RbO$_6$ (C2/c) was studied in r²SCAN, where its bulk modulus B$_0$ equals 17 GPa.
Within r²SCAN+DMFT at 600 K with U = 0.5 eV, J = 0.1 eV and a fixed double counting, BeFe$_2$ (I4/mcm) (u: 0.5, j: 0.1, double counting: fixed, bands: r2scan, kelvin: 600) is found to have a relative change in ρ at one-tenth of the assumed scattering rate of 84 %.
Within r²SCAN, In$_9$Ru$_4$Nd$_{11}$ (Cmmm) is found to have a density of 7.99 g/cm^3, an energy relative to competing phases of -17 meV atom⁻¹ and an electronic density of states at the Fermi level N(E$_F$) of 0.73 per eV per atom.
Within r²SCAN+rVV10, the (11$\bar{2}$0) surface plane of Pd$_5$Sr (P6/mmm) is found to have a surface energy γ of 1.64 J/m^2.
Within HSE, witherite (BaCO$_3$) is found to have a cell volume per atom of 15.4 Å3/atom. Experiment gives it a volume of 15.23 Å³/atom (diffraction).
Within r²SCAN, TiGd$_2$O$_5$ (Pnma) is found to have a min. optical phonon freq. (Γ point) of 72 1/cm.
Mo$_2$Ca$_3$O$_7$ (Cmc2$_1$) was studied in time-dependent r²SCAN, where its energy loss at the strongest EEL peak by time-dependent density functional theory equals 36.8 eV.
tetragonal zircon VBiO$_4$ was studied in HSE, where its computed E$_g$^dir equals 3.74 eV and its computed SOC-corrected band gap equals 3.47 eV.
Within HSE, Hg$_2$GeSe$_4$ (I$\bar{4}$) is found to have a computed VBM–CBM gap of 1.24 eV. Measurements on it find a band gap of 1.17 eV (low-temperature tetragonal).
The (1 0 2) surface plane of In$_6$IrBa (P4/mmm) was studied in r²SCAN, where its surface energy γ equals 0.69 J/m^2.
Within Boltzmann equation in r²SCAN, InBa$_3$N (C2/m) (remark: without scattering by electrons or spins; metallic, and in good metals electrons carry most of the heat; the lattice part leaves out scattering by electrons, so may be too high) is found to have a r2SCAN anisotropy ratio (max/min) of the lattice thermal conductivity κ$_L$ at 300 K of 3.67, a minimum over directions of the r2SCAN lattice thermal conductivity (LTC) at 300 K of 0.59 W m-1 K-1 and a r2SCAN BTE lattice thermal conductivity at 300 K, averaged over x, y and z of 1.14 W m-1 K-1.
Pt$_3$Co (Pm$\bar{3}$m) was studied in r²SCAN+rVV10, where its net spin moment equals 0.77 μB per atom. When it is measured, the saturation moment per atom is 0.61 μB.
Within r²SCAN+rVV10, InBiSe$_3$ (R3m) is found to have a ΔE$_f$ of -0.55 eV/atom.
Within r²SCAN+rVV10, the (021) surface of S (Pnnm) is found to have a surface energy γ of 0.14 J/m^2.
brannerite-type V$_2$CuO$_6$ (C2/m) was studied in r²SCAN+U, where its cell volume per atom equals 11.0 Å3/atom.
Within Boltzmann equation in r²SCAN+U, with La's mass set to 88.9, La2NiTiO6 (P21/c) (temperature: 300, grain: 50, mass of: La, mass: 88.9) (remark: without scattering by spins) is found to have a Tr(κ$_{ph}$)/3 at T = 300 K from the phonon Boltzmann equation at the r2SCAN+U level, with one atomic species assigned a different mass of 4.48 W m-1 K-1, a lattice thermal conductivity along the most conductive direction at 300 K from the Boltzmann transport equation (r2SCAN+U, atomic mass of one element changed) of 4.83 W m-1 K-1, a smallest principal value of the lattice thermal conductivity tensor at 300 K from the Boltzmann transport equation with r²SCAN+U and a modified mass for one element of 4.05 W m-1 K-1, a lattice thermal conductivity anisotropy ratio κ$_{max}$/κ$_{min}$ at 300 K (BTE, r2SCAN+U, one element's mass changed) of 1.19, a r2SCAN+U BTE mean phonon thermal conductivity κ$_{ph}$ at 300 K with no isotope disorder and the mass of one element substituted of 4.49 W m-1 K-1 and a κ$_L$ along a at 300 K (r2SCAN+U BTE, one element's mass changed) of 4.82 W m-1 K-1.